Computed values

Q: What does MS2 give for Er3Al5O12 in Ia-3d?
A: The heat of formation is -3.40 eV per atom.

Task: estimate the r2SCAN0 result for chalcopyrite cadmium silicon diarsenide.
Answer: heat of formation -0.25 eV per atom
Measurements on it find a formation enthalpy of -74.5 kJ/mol.

Q: What does MACE-MPA-0 (a learned potential that was trained on PBE), at its own relaxed structure and not DFT's give for Ru3Sn7 in #229?
A: The heat of formation is -0.21 eV per atom.

Q: What does r2SCAN+D4 give for lorandite (TlAsS2)?
A: The heat of formation is -0.34 eV per atom.

Q: What does PBE+D3 give for RuO2 in Pa-3?
A: The heat of formation is -0.98 eV per atom.
When RuO2 (P42/mnm) is measured, the formation enthalpy is -72.8 kcal/mol (298 K).

Q: What does vdW-DF3-opt2 give for Na2In2GeS6 in #9?
A: The heat of formation is -0.78 eV per atom.

Task: estimate the LAK result for hexagonal Laves phase CaMg2.
Answer: heat of formation -0.13 eV per atom
Experiment gives CaMg2 (P63/mmc) a formation enthalpy of -39.4 kJ/mol (by acid solution calorimetry).

Task: estimate the BEEF-vdW result for zircon-type ytterbium vanadate.
Answer: heat of formation -2.71 eV per atom

Task: estimate the SCAN result for cubic silicon hexaboride.
Answer: heat of formation 0.51 eV per atom
Experimentally, SiB6 (phase not stated) has a formation enthalpy of -122 kJ/mol.

Task: estimate the r2SCAN-L result for wurtzite cadmium monosulfide.
Answer: heat of formation -0.78 eV per atom
As measured, CdS (P63mc) has a formation enthalpy of -149 kJ/mol (give or take 0.021, at 298 K, by oxide melt solution calorimetry).

Task: estimate the hybrid DFT (HSE06) result for alpha-aluminum trihydride.
Answer: heat of formation -0.04 eV per atom
In experiments on AlH3 (R-3c), the formation enthalpy is -12 kJ/mol, or -0.0311 eV/atom (hexagonal, 298.15 K).

Task: estimate the LAK result for Mn2SiO4 in Pnma.
Answer: heat of formation -2.50 eV per atom
In experiments on Mn2SiO4 (Pnma), the formation enthalpy is -1730.5 kJ/mol, or -2.5622 eV/atom (298 K).